Calculated properties

SevenNet-l3i5 (machine-learned potential) gives AgPbAs in P4₂/mmc (pressurized to 3 GPa) (remark: without LO-TO splitting) a top optical phonon of 251 cm⁻¹.
DFT-LDA gives Ni₂Al₅ in R-3m (under biaxial strain of +1.6% in the (0001) plane, other dimensions fixed) a density of states within about 0.2 eV of the Fermi level of 0.398 states/eV per atom, an energy relative to the unstrained cell of 5.367 meV/atom and a mean in-plane stress, positive in tension of 3.819 GPa.
r2SCAN meta-GGA predicts that a sheet of GeSb2Te4 (remark: doubtful) has an electron affinity of 4.13 eV.
r2SCAN+D4 predicts that InGaSeTe in R3m (remark: doubtful: it includes the strain energy of another functional's geometry) has an energy of formation of -0.47 eV per atom.
PBE+D3(BJ) gives Mo₂SSeTe₂ in P3m1 (-0.75% (0001) biaxial strain) a calculated smallest direct gap of 0.487 eV.
r2SCAN meta-GGA gives Si₂CrMo₂N₅ in R3m (remark: not the ground state) a density of states within about 0.2 eV of the Fermi level of 0.340 states/eV per atom, a spin polarisation near the Fermi level of 5.41 % and a largest spin moment on one atom of 2.262 μB.
PET-OMAD-S+D3(BJ) (machine-learned potential) predicts that In₂Ga₂Se₃Te in Cm has an energy of formation of -0.39 eV per atom.
DFT-LDA predicts that LaFe₄P₁₂ in Im-3 (+2.25% (001) biaxial strain) has an energy relative to the unstrained cell of 16.64 meV/atom and a mean in-plane stress, positive in tension of 8.345 GPa.
PBE+D3(BJ) predicts that SrSi₂ in P6/mmm (remark: doubtful) has a density of states within about 0.2 eV of the Fermi level of 0.556 states/eV per atom.
rVV10 predicts that WSSe in R3m has a volume of 19.9 Å³ per atom.
r2SCAN+rVV10 predicts that paraelectric SbSI in Pnma (+1.2% [010] uniaxial strain) has a volume of 30.3 Å³ per atom. When unstrained SbSI (Pnma) is measured, the volume is 29.49 Å³/atom (diffraction).
DFT-LDA predicts that NiFe2 in Fm-3m has a density of states within about 0.2 eV of the Fermi level of 1.193 states/eV per atom, a spin polarisation near the Fermi level of -68.99 % and a largest spin moment on one atom of 2.631 μB.
DFT (PBE) predicts that Li2Mg4CoAu in R-3m (+2.4% uniaxial strain along [0001]) has a calculated band gap of 0.00 eV.
DFT-LDA gives Ga₂BAs₃ in Imm2 (-3% (010) biaxial strain) a volume of 18.0 Å³ per atom.
DFT (PBE) gives MgZn₇O₈ in Pm (-0.5% [001] uniaxial strain) a volume of 12.3 Å³ per atom.
DFT (PBEsol) gives YSc₂Ga₂N₅ in R-3m an energy of formation of -1.19 eV per atom.
DFT-LDA gives 3R-WS2 in R3m (remark: without LO-TO splitting) a top optical phonon of 440 cm⁻¹. As measured, WS2 (P63/mmc) has a highest zone-centre phonon of 438.3 cm⁻¹ (powder, 300 K, infrared reflectance).
HSE06@PBE gives In₂O₃ in R-3 (+3.6% shear, axes [0001] and [11-20]) a calculated smallest direct gap of 2.644 eV. Experimentally, In2O3 (Ia-3) has an optical gap of 3.75 eV (undoped).
r2SCAN meta-GGA predicts that NbWTi₂O₈ in Pm (-0.5% (001) biaxial strain) has a volume of 10.9 Å³ per atom.
r2SCAN meta-GGA gives InSb5Al2N8 in I-4m2 a density of states within about 0.4 eV of the Fermi level of 0.400 states/eV per atom.
DFT (PBEsol) gives CaNdV2O5 in P4/mmm a volume of 11.5 Å³ per atom.
DFT-LDA gives Na3SbAs2Cl2 in Fmm2 (at 3 GPa) a calculated band gap of 0.00 eV.
DFT (PBEsol) gives SnTe in Fm-3m (same cell size and shape as GeTe) a mean Fermi velocity of 6.638 10⁵ m/s.
r2SCAN meta-GGA predicts that SnGe₃Se₄ in C2/m has a mean distance from the Se site to its 6 nearest neighbours of 2.868 Å.